Simulation summary

formula, symmetry, system, functional, V/N [Å^3/atom], experiment
HfSnS4, P-3m1, +1.6% uniaxial strain along [11-20], r2SCAN+D3(BJ), 22.8, -
NbAs2, C2/m, started as C2, DFT-PBEsol, 17.7, "volume = 18.01 Å³/atom (295 K, diffraction)"
cubic LaAlO3, -, +0.8% uniaxial strain along [111], PET-OMat-S (machine-learned potential), 11.1, unstrained LaAlO3 (Pm-3m): volume = 11.08 Å³/atom (diffraction)
TaPbS2, P63/mmc, -, DFT-PBE, 22.1, -
ordered Cd0.5Hg0.5S0.25Te0.75, Pm, -1.2% biaxial strain in the (100) plane, DFT-PBEsol, 31.8, -
ordered In0.625Al0.375N, Cmm2, -, PET-MAD-S 1.6 (machine-learned potential), 13.4, -
rocksalt PtH, -, -, DFT-PBE, 9.2, -
ZrSnSe4, Cmmm, at 4.5 GPa, PET-OMAD-S (machine-learned potential), 24.8, -
Li3Ga2, R-3m, -, PET-MAD-S 1.6 (machine-learned potential), 15.0, volume = 15.30 Å³/atom (diffraction)
ordered W0.5Mo0.5S2, P-6m2, at 0.5 GPa, DFT (LDA), 16.9, -
ordered CdS0.5Se0.375Te0.125, Pm, -1% uniaxial strain along [001], DFT-PBE, 28.4, -
ordered ZnTe0.25S0.25Se0.5, P3m1, -, DFT (r2SCAN), 23.3, -